C [Fd-3m, No. 227], under a constant hydrostatic pressure of 8 GPa, in tension along [111], other stresses relaxed, stress and strain counted from the hydrostatic state by r2SCAN → transverse strain (perpendicular to the load and to [1-10], at 1% tensile strain) -0.1 %, transverse strain (perpendicular to the load and to [1-10], at 2.5% tensile strain) -0.1 %, transverse strain (perpendicular to the load and to [1-10], at 5% tensile strain) -0.2 %, transverse strain (perpendicular to the load and to [1-10], at 7.5% tensile strain) -0.3 %, transverse strain (perpendicular to the load and to [1-10], at 10% tensile strain) -0.4 %, transverse strain (perpendicular to the load and to [1-10], at 12.5% tensile strain) -0.5 %
amorphous multicomponent oxide with In, Ga and Zn cations in a mole ratio of 1:1:2, O atom (bonded to 1 Ga and 2 Zn at 1.81 to 1.93 Å), defect-free, quenched sample 5 by r2SCAN with semicore states (remark: such values missed their lab check; a learned potential made the glass) → quadrupole coupling C_Q of ¹⁷O 3.64 MHz
clean Ru(0001) surface, surface Ru atom (bonded to 9 Ru, and to 2 O of the adsorbate; 0.1 Å above the adsorbate-free surface's top heavy atom; one of 2 alike) beside intact adsorbed RuO4, coverage 0.99 per nm² by r2SCAN ΔSCF on r2SCAN+rVV10 geometries (remark: its lab check passed, but had no case like this; partly dissociated, with a bond stretched by over 18%; at best metastable, as a reacted form is lower) → core-level Ru 3d5/2 binding energy (from the Fermi level, calibrated to one measured line) 280.23 eV, core-level Ru 3d5/2 binding-energy shift (relative to the substrate's own line) 0.24 eV, initial-state part of the Ru 3d5/2 shift (relative to the substrate's own line) 0.30 eV, final-state (screening) part of the Ru 3d5/2 shift (relative to the substrate's own line) -0.06 eV
free-standing β-Ga$_{2}$O$_{3}$ (-201) slab (C2/m phase) with 6 cation layers, indexed on a 12.2 × 3.0 × 5.8 Å cell, 2×1 cell, with 2 HF taken up on each face per 45 Å² cell by one-shot HSE06 on r2SCAN+rVV10 orbitals and geometries (remark: not checked against measurements; sensitive to the arrangement of H) → change in ionisation energy from the bare film (from the bulk band edge, mean of both faces) -1.24 eV
amorphous Ga-Zn oxide (Ga:Zn = 1:1), Ga atom (bonded to 4 O; 3.05 Å from the defect) at an O vacancy holding two H (charge 0; as two H on metals; the missing O was bonded to 2 Ga and 2 Zn; nearest metals Ga at 1.9 Å, Zn at 2.3 Å, Zn at 2.7 Å, Zn at 3.0 Å and Ga at 3.0 Å) by HSE06 on r2SCAN geometries (remark: such values missed their lab check; a learned potential made the glass) → quadrupole coupling C_Q of ⁷¹Ga -26.8 MHz
amorphous InGaZnO$_{4}$ quenched at 270 K/ps, O atom (bonded to 1 In and 2 Ga; 3.01 Å from the defect) at interstitial H (charge -1; as a hydroxyl; nearest metals Ga at 2.2 Å, Ga at 2.3 Å, Ga at 2.6 Å, Zn at 2.7 Å and Ga at 2.8 Å) by HSE06 on r2SCAN geometries (remark: such values missed their lab check; a learned potential made the glass; metals trap two of the electrons, and in HSE06 such forms are almost never as stable as charge +1; includes a lasting rearrangement of the glass) → quadrupole coupling C_Q of ¹⁷O 5.88 MHz
Pd$_{2}$B [Pnnm, No. 58] by RPBE → lattice constant a 4.8155 Å, lattice constant b 5.1801 Å, lattice constant c 3.1785 Å; vs measured: a = 4.692, b = 5.127, c = 3.11 Å (diffraction, on the paper's own axes)
gas-phase ion-pair formation e⁻ + SeMe(iPr) → SeMe⁻ + iPr⁺ + e⁻ by ωB97M-V//ωB97X-D3(BJ) (remark: not checked against measurements) → thermochemical threshold energy at 0 K 8.05 eV
amorphous multicomponent oxide with In, Ga and Zn cations in a mole ratio of 1:2:1, O atom (neighbours Zn at 1.97 Å (which has 4 O), Zn at 2.00 Å (4 O), In at 2.14 Å (4 O), In at 2.21 Å (6 O); 3.53 Å from the defect) at an O vacancy holding one H (charge 0; as H on metal; the missing O was bonded to 2 In, 1 Ga and 1 Zn; nearest metals In at 1.7 Å, Zn at 1.9 Å, Ga at 2.5 Å, In at 2.7 Å and Zn at 3.9 Å) by HSE06 on r2SCAN geometries (remark: a learned potential made the glass; this form is never the stable one in HSE06) → net s spin on the atom (in its PAW sphere) 0.004 electrons, net p spin on the atom (in its PAW sphere) 0.027 electrons
H⁻ formation from gaseous VH$_{4}$ by electron-induced ion-pair dissociation, leaving a rearranged VH$_{3}$⁺ fragment by r2SCAN-D4//ωB97X-D3(BJ) (remark: not checked against measurements) → thermochemical threshold energy at 0 K 8.19 eV
gaseous BrCN, name: cyanogen bromide by ωB97M-V//ωB97X-D3(BJ) (remark: not checked against measurements; unsure, as CCSD(T) disagrees) → anion vertical detachment energy 3.89 eV
Mo(110) carrying one adatom, reaction Mo(CO)6* → Mo(CO)6(g) at the added Mo atom (originally bonded to 4 Mo), 1.75 nm² cell by RPBE//r2SCAN+rVV10 (remark: not checked against measurements; a state may be metastable) → desorption energy of the etch product 2.34 eV